Calculated properties

barium tin fluoride (BaSnF6) (space group #166) (uniaxial strain ε = -1% along [11-20]) was studied in PBEsol (remark: without LO-TO splitting), where its highest phonon wavenumber at q = 0 (without LO–TO splitting) equals 566 cm⁻¹. BaTi2O5 (space group Pmmn) was studied in PBEsol (remark: without LO-TO splitting), where its highest phonon wavenumber at q = 0 (without LO–TO splitting) equals 892 cm⁻¹. In experiments on BaTi2O5 (C2), the highest zone-centre phonon is 881.5 cm⁻¹ (confocal Raman). barium tin oxide (Ba2SnO4) (space group #55) was studied in SevenNet-l3i5 (machine-learned potential) (remark: without LO-TO splitting), where its highest phonon wavenumber at q = 0 (without LO–TO splitting) equals 550 cm⁻¹. NiSn intermetallic (space group #194) (uniaxial strain ε = -1.5% along [0001]) was studied in HSEsol (remark: without LO-TO splitting), where its highest phonon wavenumber at q = 0 (without LO–TO splitting) equals 289 cm⁻¹. BaIn2TeSe3 (space group C2) (-2% biaxial strain in the (100) plane) was studied in PBEsol (remark: without LO-TO splitting), where its highest phonon wavenumber at q = 0 (without LO–TO splitting) equals 227 cm⁻¹. Within r2SCAN, Cs3RbAs4H4 (space group #1) (remark: without LO-TO splitting) is found to have a highest phonon wavenumber at q = 0 (without LO–TO splitting) of 2036 cm⁻¹. Within PET-OMat-S (machine-learned potential), Ag4Sn2S2Te3Se (space group #1) (remark: without LO-TO splitting) is found to have a highest phonon wavenumber at q = 0 (without LO–TO splitting) of 266 cm⁻¹. Within PET-MAD-S 1.6 (machine-learned potential), TiTa2Ru intermetallic (space group #71) (remark: without LO-TO splitting) is found to have a highest phonon wavenumber at q = 0 (without LO–TO splitting) of 258 cm⁻¹. Pb5S2Se2Te (space group #160) was studied in HSE06 (remark: without LO-TO splitting), where its highest phonon wavenumber at q = 0 (without LO–TO splitting) equals 223 cm⁻¹. Within PET-OMat-S+D3(BJ) (machine-learned potential), Cu2SiS2Te (space group Imm2) (remark: without LO-TO splitting) is found to have a highest phonon wavenumber at q = 0 (without LO–TO splitting) of 518 cm⁻¹. Within PET-OMAD-S (machine-learned potential), Pd2AgZn intermetallic (space group #225) (remark: without LO-TO splitting) is found to have a highest phonon wavenumber at q = 0 (without LO–TO splitting) of 203 cm⁻¹. Mn3ZnN antiperovskite was studied in PBEsol (remark: without LO-TO splitting), where its highest phonon wavenumber at q = 0 (without LO–TO splitting) equals 654 cm⁻¹. ordered Hf0.5Zr0.5O2 (space group #65) (+0.5% biaxial strain parallel to (100)) was studied in r2SCAN (remark: without LO-TO splitting), where its highest phonon wavenumber at q = 0 (without LO–TO splitting) equals 788 cm⁻¹. NaLuP2O6 (space group #146) was studied in SevenNet-l3i5 (machine-learned potential) (remark: doubtful: it relaxed to a cell whose proportions differ from the given one's by over 8%; without LO-TO splitting), where its highest phonon wavenumber at q = 0 (without LO–TO splitting) equals 1193 cm⁻¹. hexagonal LiO ((11-20) plane strained biaxially by +2%, remaining dimensions unchanged) was studied in r2SCAN (remark: without LO-TO splitting), where its highest phonon wavenumber at q = 0 (without LO–TO splitting) equals 823 cm⁻¹. When unstrained LiO (P63/mmc) is measured, the highest zone-centre phonon is 790 cm⁻¹ (powder, Raman). Within AM05, WAl intermetallic (space group #123) (remark: without LO-TO splitting) is found to have a highest phonon wavenumber at q = 0 (without LO–TO splitting) of 340 cm⁻¹.